Simulation summary

We ran PET-OMat-S (machine-learned potential) on BaSc2SnO6 in R32 and found that its lowest optical phonon at the zone centre (negative if imaginary) is -165.2 cm⁻¹.
We ran EDIP (force field) on 14H-carborundum in No. 156 ([1-100] axis strained uniaxially by +1.6%) and found that its volume is 10.5 Å³/atom. In experiments on unstrained SiC (P3m1), the volume is 10.35 Å³/atom (diffraction).
We ran revPBE on rhombohedral GaScCl6 in No. 146 (remark: doubtful: it includes the strain energy of another functional's geometry) and found that its formation energy is -1.62 eV/atom.
We ran PBE+U on SrMnGe2O7 in Cmcm and found that its formation energy is -2.15 eV/atom.
We ran GGA-PBE on orthorhombic PtPdSi2 in No. 31 (remark: doubtful: it includes the strain energy of another functional's geometry) and found that its formation energy is -0.59 eV/atom.
When Ru4Pt in P-3m1 (-2% biaxial strain in the (0001) plane) is calculated with LAK, the calculated band gap is 0.00 eV.
When monoclinic Ti3V3C2N4 in No. 12 is calculated with GFN1-xTB (tight binding), the bulk modulus is 229 GPa.
When rhombohedral ZrRuN2 in No. 166 (under uniaxial strain of +3% in the [11-20] direction, other dimensions fixed) is calculated with GW (G0W0@PBEsol), the calculated band gap is 0.82 eV.